Simulation summary

formula	symmetry	case	functional	remark	result	measured
testibiopalladite (PdSbTe)	-	(100) face	r2SCAN	on (100), O next to Sb, H to Pd	ΔE‡_diss(H$_{2}$O*, r²SCAN) 1.44 eV; H$_{2}$O dissociation barrier starting from the gas-phase molecule at the r2SCAN level 1.24 eV; r2SCAN dissociative adsorption energy of H$_{2}$O (adjacent fragments) 0.59 eV; TS energy for H$_{2}$O bond scission calculated with the r2SCAN meta-GGA 1.24 eV	-
intermetallic FeRh$_{6}$In$_{3}$	P2$_{1}$/m, monoclinic	(10-1) face	r2SCAN	-	vacuum work function 4.48 eV	-
β-SiB$_{3}$	-	antimony substitutional on silicon (Sb$_{\mathrm{Si}}$)	the study of a defect (r²SCAN, against HSE06's band edges)	-	ΔE$_{f}$ of the defect at midgap under optimal growth conditions for its formation 0.37 eV	-
titanium selenide TiSe$_{3}$	P2$_{1}$/m, monoclinic	(201) face	r²SCAN+D4	-	E$_{surf}$ 0.24 J/m2	-
magnesium manganese tungsten oxide Mg₂MnWO₆	R3, #146	-	a search for hops corrected in HSE06 (with a learned potential, which alone relaxed some or all structures)	-	HSE06 migration barrier of interstitial Cu along the lowest-energy path 0.847 eV	-
CaSb$_{4}$Te$_{7}$	P-3m1, trigonal	-	HSE06+D3	-	net magnetization 0.00 Bohr magnetons per atom	-
SnGe$_{2}$O$_{6}$	C2/c, monoclinic	oxygen on the tin site (O$_{\mathrm{Sn}}$)	the study of a defect in DD-RSH-CAM (with r²SCAN's lattice and size correction)	-	DD-RSH-CAM donor ionization energy 3.37 eV; DD-RSH-CAM acceptor transition level of the defect relative to the valence band maximum 3.29 eV; depth of the deepest CTL from the closest band edge (DD-RSH-CAM functional) 3.29 eV	-
intermetallic ZrIn	P4/mmm, tetragonal	(101) face, slab: large	r2SCAN	-	meta-GGA (r2SCAN) adsorption energy for *F -2.33 eV	-
ScPdSn	P-62c	-	r²SCAN+rVV10	-	enthalpy of formation -0.91 eV atom⁻¹	-
Sc$_{2}$SbS	R-3m, rhombohedral	-	r²SCAN+rVV10	-	bulk modulus B 86 GPa	-
RbSr(CO$_{3}$)F	P-6m2, hexagonal	-	HSE06	-	calculated E$_{g}$ 5.96 eV	-
chalcopyrite CdSnAs$_{2}$	-	(110) face	RPBE	relaxed again to a volume 9% larger than its try's	DFT-RPBE adsorption energy E$_{ads}$ of C 4.13 eV	-
Be$_{4}$TeO$_{7}$	F-43m, cubic	-	HSE06 with spin-orbit coupling where it matters, at 300 K	-	density of states effective mass for electrons m$_{de}$ with the HSE06 hybrid functional 0.34 m_0	-
L10 PdAg	-	-	r2SCAN	-	net magnetization 0.00 Bohr magnetons per atom	-
strontium zinc oxide SrZn$_{2}$O$_{3}$	Immm, orthorhombic	-	HSE06	-	calculated direct band gap 3.70 eV	-
B20 PtAl	-	-	LDA	-	shear modulus μ 83 GPa; modulus of elasticity 221 GPa	-
rhodium selenide RhSe$_{2}$	Pnma, orthorhombic	(101) face	r2SCAN	on (101), C next to Rh, H to Rh and Se	CH$_{4}$ dissociation barrier starting from the gas-phase molecule at the r2SCAN level 1.057 eV; TS energy for CH$_{4}$ bond scission calculated with the r2SCAN meta-GGA 1.06 eV	-
hafnium oxide Hf$_{8}$O$_{15}$	P1, triclinic	without spin polarization	r2SCAN	-	calculated E$_{g}$ 1.33 eV	-
strontium tantalum oxide SrTa$_{2}$O$_{6}$	Pnma, orthorhombic	start: r²SCAN	GW (G₀W₀@r²SCAN)	-	calculated E$_{g}$ 5.31 eV	band gap = 4.4 eV (orthorhombic)
cesium telluride Cs$_{2}$Te	Fm-3m, cubic	-	r²SCAN+rVV10	-	density 3.76 g/cm3; formation energy with respect to competing phases 20 meV per atom; E$_{coh}$ per atom 2.59 eV atom⁻¹	Cs2Te (Pnma): density = 4.3 g/cm³ (pycnometric)
intermetallic Mg$_{2}$Cu	Fddd, orthorhombic	-	r2SCAN	-	volume 17.7 A^3/atom	volume = 18.22 Å³/atom (diffraction)
hafnium niobium aluminum carbide HfNbAlC	P-3m1, trigonal	-	r2SCAN	-	area fraction of {0001} facets in the Wulff shape 15.1 %	-
intermetallic Fe$_{2}$CoSn$_{3}$	Cmmm, orthorhombic	oxygen interstitial (O$_{\mathrm{i}}$)	r2SCAN	-	relaxation volume of one O interstitial 2.4 Å3; change in total magnetization of the cell upon insertion of one O atom -0.85 Bohr magnetons	-
sodium copper selenide NaCu$_{3}$Se$_{2}$	C2/m, monoclinic	-	r²SCAN+rVV10	-	volume 17.8 A^3/atom	-